Simulation summary

[WC] (100) beta-gallia surface, 17.9-Å-thick slab: ionization potential = 7.24 eV
[DFT (r2SCAN)] (010) Ge2BiSbTe5 surface (Cm), 6.1-Å-thick slab: ionization potential = 4.51 eV
[PBE0@PBE] (11-20) AlIn2Sb3 surface (P3m1), 9.1-Å-thick slab: ionization potential = 5.31 eV
[revPBE] (010) Bi3Al2Ga surface (Imm2), 20.2-Å-thick slab: ionization potential = 3.93 eV
[WC] AlAs (aluminium arsenide), film, in (10-10) orientation,, approximately 14 Å thick, with Sb on the outermost As sites: ionization potential = 4.47 eV
[DFT (PBEsol)] (010) AlIn2P2Sb surface (Imm2), 10.6-Å-thick slab: ionization potential = 4.65 eV
[r2SCAN+rVV10] HfZrS6, sheet: ionization potential = 6.22 eV
[HSE06@PBE] HfSiC2 (P63mc), (11-20) surface, 8.4 Å film: ionization potential = 4.02 eV
[DFT (LDA)] (10-10) B6N3AsP2 surface (P31m), 13.0-Å-thick slab: ionization potential = 4.42 eV
[DFT (PBEsol)] (11-20) B2NP surface (R3m), 8.7-Å-thick slab: ionization potential = 4.87 eV
[HSE06+D3(BJ)] (11-20) Al2Ga3P5 surface (R3m), 3.9-Å-thick slab: ionization potential = 6.28 eV
[hybrid DFT (HSE06)] (010) In2Cu3ScO6 surface (C2/m), 14.8-Å-thick slab: ionization potential = 4.79 eV
[PBE+D3(BJ)] ZnGa2S4 (zinc gallium sulfide) (R-3m), two-dimensional (2D) nanosheet, 1 layer thick: ionization potential = 5.27 eV
[optB88-vdW] (010) InSc3YN5 surface (Imm2), 4.6-Å-thick slab: ionization potential = 3.97 eV
[HSEsol] (11-20) O3-type sodium thiochromite surface (R-3m), 7.1-Å-thick slab: ionization potential = 5.28 eV
[HSE06@PBE] (010) Al2InPAs2 surface (Cm), 6.1-Å-thick slab: ionization potential = 5.72 eV
[DFT (LDA)] BiScSSeTe, neutral Se antisite on the S site (next to 2 Bi and 4 Sc) in a sheet, periodic cell with 20 atoms (remark: doubtful): ionization potential = 5.69 eV
[PBE+D3(BJ)] ZnSnSe2 (R3m), two-dimensional (2D) nanosheet, 1 layer thick (remark: doubtful): ionization potential = 5.29 eV
[PW91] GeTe, sheet: ionization potential = 4.31 eV
[HSE06@PBE] Janus SnSSe (P3m1), two-dimensional (2D) nanosheet, 3-layer stack (remark: doubtful): ionization potential = 6.83 eV
[DFT (PBE)] AlVO4 (aluminum orthovanadate) (I-4m2), (100)-oriented surface, 5.5-Å-thick slab: ionization potential = 7.34 eV
[DFT (PBEsol)] SiO2 (silicon dioxide), film, in (100) orientation,, approximately 10 Å thick, with S on the outermost O sites: ionization potential = 4.39 eV
[hybrid DFT (HSE06)] (001) LuNaO2 surface (I41/amd), 7.5-Å-thick slab: ionization potential = 5.40 eV
[PBE+D3(BJ)] (10-10) w-aluminium nitride surface, 5.4-Å-thick slab: ionization potential = 5.75 eV [experimental value: AlN (P63mc): ionisation energy 9.5 eV (air-exposed epitaxial film, unchanged after sputter and anneal, synchrotron ARUPS)]
[DFT (LDA)] MoSeTe (Pmma), two-dimensional (2D) nanosheet, 1 layer thick: ionization potential = 5.23 eV
[DFT (PBE)] chalcopyrite CdGeAs2 (I-42d), (110) surface, 6.3 Å film: ionization potential = 4.98 eV
[DFT (PBEsol)] rock-salt KCl (Fm-3m), (001) surface, 9.3 Å film: ionization potential = 6.23 eV [experimental value: KCl (Fm-3m): ionisation energy 8.6 eV (slow-electron absorption)]
[RPBE] (001) rock salt yttrium mononitride surface (Fm-3m), 4.9-Å-thick slab: ionization potential = 2.67 eV
[HSE06@PBE] AgCl (silver(I) chloride) (P63mc), (10-10)-oriented surface, 14.5-Å-thick slab: ionization potential = 7.49 eV [experimental value: AgCl (Fm-3m): ionisation energy 6 eV (photoemission threshold)]
[DFT (PBEsol)] Sn (Ia-3), (110) surface, 8.4 Å film, hydrogen-capped: ionization potential = 4.47 eV
[DFT (LDA)] Sb4Se3Te3 (C2/m), sheet, 1 layer: ionization potential = 5.07 eV
[LAK] (100) PbLi2GeS4 surface (I-42m), 16.2-Å-thick slab: ionization potential = 6.62 eV